First-principles data

DFT-LDA run on LuPd5Al4 in P4/mmm (remark: doubtful) finished: near-Fermi-level density of states (DOS, window half-width ≈ 0.2 eV) = 0.387 states/eV per atom
GGA-PBEsol run on Tl3NbO4 in I-42m finished: effective mass of electrons = 0.82 m_e
GGA-PBEsol run on MoWCo4Ni2 in Cmmm, under biaxial strain of +1.2% in the (010) plane finished: near-Fermi-level density of states (DOS, window half-width ≈ 0.2 eV) = 1.214 states/eV per atom, E(ε) − E(0) = 3.619 meV atom⁻¹, avg. in-plane stress (+ = tension) = 4.077 GPa
r2SCAN+D3(BJ) run on ZrTaNbMoS8 in Cm finished: lattice parameter a = 25.09 Å, lattice parameter b = 3.346 Å, lattice constant c = 5.806 Å, mass per unit volume = 5.024 g/cm³, ⟨dNN⟩ = 2.459 Å, interaxial angle β in the conventional cell = 103.3 degrees
r²SCAN run on LaCoGeN in P4/nmm finished: mass per unit volume = 7.454 g/cm³, ⟨dNN⟩ = 2.149 Å, lattice parameter a = 3.854 Å, lattice constant c = 8.534 Å, average Co-site bond length (4 nearest neighbors) = 2.293 Å
GGA-PBEsol run on SrMnNiGe2 in C2 finished: lattice parameter a = 5.772 Å, lattice parameter b = 16.92 Å, lattice constant c = 6.089 Å, mass per unit volume = 6.570 g/cm³, ⟨dNN⟩ = 2.523 Å, interaxial angle β in the conventional cell = 117.9 degrees
PET-OMat-S (machine-learned potential) run on MnCoN2 in I-42d finished: lowest zone-centre optic mode frequency (negative when imaginary) = 39.28 cm^-1
PET-MAD-S 1.6 (machine-learned potential) run on MgPb3TeS2Se in P1, at p = 0.5 GPa finished: volume per atom = 27.3 Å³/atom
r2SCAN+rVV10 run on C3I3As3 in R-3c, at p = 3 GPa finished: calculated energy gap = 1.20 eV
DFT-LDA run on SnGeSi6 in P1 (remark: doubtful: it includes the strain energy of another functional's geometry) finished: energy relative to the I-4 ordering = -1.554 meV atom⁻¹
HSE run on InAlN2 in P-3m1 finished: effective mass of electrons = 0.22 m_e
GGA-PBEsol run on corundum-type Mg4Ta2O9, under biaxial strain of +3% in the (11-20) plane finished: volume per atom = 11.2 Å³/atom [measured: unstrained Mg4Ta2O9 (P-3c1): volume 10.82 Å³/atom (diffraction)]
r2SCAN-L run on MgY2GaO in P4/mmm finished: calculated energy gap = 0.00 eV
r²SCAN run on Ge2Si2C in Imm2 finished: volume per atom = 17.0 Å³/atom
GGA-PBEsol run on Ce2PdIn8 in P4/mmm, at p = 4 GPa finished: lattice parameter a = 4.575 Å, lattice constant c = 11.83 Å, mass per unit volume = 8.749 g/cm³, ⟨dNN⟩ = 2.972 Å, minimum distance from Ce to its nearest neighbors = 3.157 Å, longest Ce–neighbour distance in the first coordination sphere = 3.664 Å [measured: Ce2PdIn8 (P4/mmm) at ambient pressure: a = 4.695, c = 12.21 Å (powder X-ray diffraction)]
HSE run on AgTlSiSe4 in I-4 finished: volume per atom = 26.7 Å³/atom